Calculated properties

formula  symmetry  case  functional  remark  result  measured
tetragonal MgMnGe  P4/nmm, No. 129  -2.25% uniaxial strain along [001]  PBE  -  DOS within ~0.2 eV of EF 0.590 states/eV per atom; near-EF spin polarization -28.79 %; highest spin magnetic moment among all atomic sites 2.173 μB; energy relative to the unstrained structure 3.994 meV/atom; uniaxial stress σ (positive in tension) -3.404 GPa  unstrained MgMnGe (P4/nmm): ordered moment = 2.9 μB (powder, for Mn, 2 K, neutron diffraction)
hexagonal MoCo2  P63/mmc, No. 194  -  EAM (force field)  -  softest optical mode frequency at q = 0 (negative if unstable) 40.66 1/cm  -
L12 NbRu3  Pm-3m, No. 221  at 10 GPa  rVV10  without LO-TO splitting  highest phonon wavenumber at q = 0 (without LO–TO splitting) 225 1/cm  -
Sr2Cu2SiGe  Pmm2  -2% biaxial strain in the (001) plane  PET-MAD-S 1.6 (machine-learned potential)  -  energy relative to the unstrained structure 5.447 meV/atom; mean in-plane stress (negative in compression) -1.909 GPa  -
CdZnSSe  Pmm2  +2.4% uniaxial strain along [010]  PBEsol  -  maximum first-shell bond length around zinc 2.459 Å; average transverse strain -0.798 %  -
orthorhombic InAsO4  Cmmm, No. 65  -  PBE  -  E_form -1.21 eV atom⁻¹  InAsO4 (phase not stated): formation enthalpy = -233.8 kcal/mol (298 K)
monoclinic Sn2Ge3Se5  C2/m, No. 12  -2% biaxial strain in the (001) plane  PBEsol  -  volume 22.7 Å3/atom  -
monoclinic Si5GeP8  Cc, No. 9  -  LAK  -  calculated lowest direct band-gap energy E_dir 1.081 eV  -
rhombohedral FeIr3Sn4  R3, No. 146  -  PBEsol  not the ground state  volume 16.9 Å3/atom  -
cubic Sr2HfFeO6  Fm-3m, No. 225  +1.6% biaxial strain in the (001) plane  AM05  -  net magnetization 0.20 μB per atom  -
L12 Pt3Zn  Pm-3m  -  r2SCAN+rVV10  -  DOS within ~0.2 eV of EF 0.891 states/eV per atom  -
InGaSe2  -  two-dimensional (2D) nanosheet, +0.75% biaxial strain in its plane  PBEsol  -  me* 0.16 m0  -